Mo2SSe3 in P-3m1; PBE+D3(BJ); calculated bandgap 0.42 eV
orthorhombic barium chloride in Pnma, #62; HSE06@PBE; calculated bandgap 6.33 eV
zirconium titanate in F-43m, #216, constrained to the GeTiO4 lattice; GW (G₀W₀@PBE); calculated bandgap 6.48 eV [measured: unstrained ZrTiO4 (alloy, Pbcn): band gap = 3.65 eV (diffuse reflectance at room temperature)]
CdZn3Te4 in P-43m; HSE06@PBE; calculated bandgap 1.91 eV
GeSe2 in Ibam; LDA; calculated bandgap 0.67 eV [measured: GeSe2 (amorphous): optical gap = 2.2 eV (optical absorption)]
Ti3HfSi2Ge2 in Pm, #6, biaxially strained by -2.25% in the (001) plane; PBE; calculated bandgap 0.00 eV
Hg2SeTe in R3m, #160, at 3 GPa; WC; calculated bandgap 0.00 eV
Ru3Al4 in Cm, on the lattice of Co3Al4; PBEsol; calculated bandgap 0.00 eV
Al2GaInN4 in Pm, #6, biaxially strained by +2.25% in the (010) plane; LAK; calculated bandgap 2.11 eV
FeNaKF4 in I4mm, #107; PBEsol; calculated bandgap 0.32 eV
RuPdSi2 in P21, on the lattice of CoPdSi2; HSE06 (remark: doubtful: the step to a band edge, which was taken from another method's bands, may not hold here); calculated bandgap 0.00 eV
ZrTa2C3 in C2/m; r2SCAN; calculated bandgap 0.00 eV
GaYN2 in P3m1, #156; r2SCAN; calculated bandgap 1.54 eV
silica in Ima2, #46, biaxially strained by -1.6% in the (001) plane; HSE06@PBE; calculated bandgap 7.45 eV [measured: unstrained SiO2 (phase not stated): band gap = 9.0 eV (300 K)]
H2S in P42nm; HSE06@PBE; calculated bandgap 5.75 eV
HfZrSn4S12, sheet, +4% uniaxial strain along a shortest lattice vector; PBE; calculated bandgap 1.21 eV
Zr2NbScF6 in Amm2, #38, at 6 GPa; r2SCAN+rVV10; calculated bandgap 0.00 eV
Si2GeO6 in C222, #21, biaxially strained by -2% in the (010) plane; PBE+D3(BJ); calculated bandgap 4.53 eV
HfZrBa2O6 in P4/mmm, #123; HSE06@PBE; calculated bandgap 5.17 eV
GeSi11 in C2, #5; HSE06@PBE; calculated bandgap 1.13 eV
Bi5Sb3Te12 in Pm, #6; PW91; calculated bandgap 0.55 eV
Ga2SeS in P-6m2, #187; HSE06; calculated bandgap 1.93 eV
Si8CGe7 in C2, #5; HSE06@PBE; calculated bandgap 0.92 eV
wurtzite SiGe in P63mc, -1% uniaxial strain along [1-100]; HSE06@PBE; calculated bandgap 0.88 eV [measured: Si0.5Ge0.5 (alloy, amorphous): optical gap = 1.43 eV (film, hydrogenated a-Si,Ge:H, about 50 at.% Ge, magnetron sputtered, Tauc plot)]